## yttrium scandium aluminum nitride YSc₂Al₂N₅ (R3m)
r2SCAN results
computed largest E_g near the Fermi energy: 0.711 eV
computed HOMO-LUMO gap: 0.711 eV

## Sb2 Te3, silicon dopant on an antimony site in a sheet, 12.5% Si-doped
HSE06 results
remark: doubtful: the moment doesn't fit the electron count, so bands are partly filled on this k-mesh
computed largest E_g near the Fermi energy: 0.691 eV
computed HOMO-LUMO gap: 0.000 eV
total magnetic moment per cell: 0.500 Bohr magnetons
maximum local spin moment: 0.061 Bohr magnetons

## S1 Se2 Zn3 (P6₃mc), iodine dopant on a selenium site (site 1 of 2), 8.33% I-doped
PBE results
computed largest E_g near the Fermi energy: 1.051 eV
computed HOMO-LUMO gap: 0.000 eV

## ZnGeN2 (P3m1), Bi substituting for Zn, 11.1% Bi
mBJ results
computed largest E_g near the Fermi energy: 0.383 eV
computed HOMO-LUMO gap: 0.000 eV
lab value: undoped ZnGeN2 (orthorhombic, Pna21): band gap 3.3 eV

## C3 Si2 Sn1 (P3m1), neutral silicon-site vacancy (site 2 of 2), supercell of 24 atoms
MS2 results
remark: doubtful
computed largest E_g near the Fermi energy: 0.456 eV

## Hf2 S5 Se3 Sn2 (P1)
HSE06 results
computed largest E_g near the Fermi energy: 1.470 eV
computed HOMO-LUMO gap: 1.470 eV

## Ge1 N2 O1 Si1 (Cm)
PBE results
computed largest E_g near the Fermi energy: 3.312 eV
computed HOMO-LUMO gap: 3.312 eV

## CdZn2O3 (P63mc), neutral Zn vacancy (site 1 of 2), 48-atom cell
B3LYP results
remark: doubtful: the moment doesn't fit the electron count, so bands are partly filled on this k-mesh
computed largest E_g near the Fermi energy: 0.862 eV
computed HOMO-LUMO gap: 0.000 eV
total magnetic moment per cell: 1 Bohr magnetons
maximum local spin moment: 0.384 Bohr magnetons

## Mo1 Se1 Te1 (P6₃mc), chlorine dopant on a selenium site, biaxial ε_∥ = +1% on (0001), doping level 1/8
LDA results
computed largest E_g near the Fermi energy: 0.403 eV
computed HOMO-LUMO gap: 0.000 eV

## w-BN (P63mc)
PBE+D3(BJ) results
computed largest E_g near the Fermi energy: 5.327 eV
computed HOMO-LUMO gap: 5.327 eV
lab value: BN (h-BN, P63/mmc): band gap 6.1 eV

## lithium magnesium manganese oxide Li₂MgMn₃O₈ (R3̄m)
PBE0 results
computed largest E_g near the Fermi energy: 4.216 eV
computed HOMO-LUMO gap: 4.216 eV
maximum local spin moment: 2.687 Bohr magnetons
lab value: Li2MgMn3O8 (cation-ordered cubic spinel, P4332): ordered moment 3 μB (powder, for Mn, 1.8 K, SQUID magnetisation isotherm up to 7 T)

## sodium lithium niobium oxide NaLiNb₂O₆ (R3), neutral oxygen-site vacancy (4-fold site), supercell of 40 atoms
HSEsol results
computed largest E_g near the Fermi energy: 3.651 eV
computed HOMO-LUMO gap: 0.633 eV